ordered W0.5Mo0.5STe [#156] was studied in r2SCAN meta-GGA, where its computed widest gap near the Fermi level equals 0.217 eV and its computed gap between filled and empty levels equals 0.217 eV.
Within PBEsol0, substitutional S on the N site (SN) (next to 3 Si) in ordered Sn1.5Si1.5N4 [#174] (1 in 16) is found to have a computed widest gap near the Fermi level of 2.050 eV and a computed gap between filled and empty levels of 0.000 eV.
When undoped SiC (6H, P63mc) is measured, the band gap is 2.9 eV (300 K, indirect). Substitutional In on the Si site (InSi) (site 3 of 3) in 6H-silicon carbide [#186] (1 in 24) was studied in r2SCAN+rVV10, where its computed widest gap near the Fermi level equals 1.834 eV and its computed gap between filled and empty levels equals 0.000 eV.
As measured, Si0.5Ge0.5 (alloy, amorphous) has an optical gap of 1.45 eV (film, hydrogenated a-Si,Ge:H, about 50 at.% Ge, glow discharge, Tauc plot). SiGe [Pmma] was studied in DFT (PBEsol), where its computed widest gap near the Fermi level equals 0.288 eV and its computed gap between filled and empty levels equals 0.288 eV.
Within r2SCAN meta-GGA, substitutional vanadium on the Zn site (next to 1 Se and 3 Te) in ordered Cd0.5Zn0.5Se0.5Te0.5 [#156] (1 in 8) (remark: doubtful: the moment doesn't fit the electron count, so bands are partly filled on this k-mesh) is found to have a computed widest gap near the Fermi level of 0.510 eV and a computed gap between filled and empty levels of 0.000 eV.
Within HSE06 hybrid DFT, a neutral Si vacancy defect (VSi) (site 2 of 2) in ordered Si0.75Ge0.25O2 [#5] (24-atom cell) is found to have a computed widest gap near the Fermi level of 2.813 eV, a computed gap between filled and empty levels of 1.535 eV, a net spin moment of the cell of 4 μB and a largest spin moment on one atom of 0.823 μB.
Within DFT (PBEsol), a neutral Al-on-Ga antisite in Ga2BAl3N6 [P31m] (36-atom cell) is found to have a computed widest gap near the Fermi level of 3.475 eV and a computed gap between filled and empty levels of 3.475 eV.
Pb substituting for In (site 1 of 4) in In4P3As [P1] (1 in 16) was studied in HSE06 hybrid DFT, where its computed widest gap near the Fermi level equals 0.578 eV and its computed gap between filled and empty levels equals 0.000 eV.
Measurements on MoSSe (P3m1) find an optical gap of 1.78 eV (film, 1 layer, 0 K, photoluminescence of the neutral exciton). Within GFN1-xTB (tight binding), a neutral Li interstitial defect (Li_i) in MoSSe [#187] (36-atom cell) is found to have a computed widest gap near the Fermi level of 0.679 eV and a computed gap between filled and empty levels of 0.000 eV.
Experiment gives undoped MgCl2 (R-3m) a band gap of 9.2 eV. A neutral Cl vacancy defect (VCl) in magnesium chloride (MgCl2) [#136] (under -1% of biaxial strain in the (001) plane, 24-atom cell) was studied in DFT (PBE), where its computed widest gap near the Fermi level equals 3.004 eV and its computed gap between filled and empty levels equals 0.319 eV.
scheelite-type lead molybdate was studied in PBE0, where its computed widest gap near the Fermi level equals 4.562 eV and its computed gap between filled and empty levels equals 4.562 eV.
Na2S [Pnma] was studied in revPBE, where its computed widest gap near the Fermi level equals 2.418 eV and its computed gap between filled and empty levels equals 2.418 eV.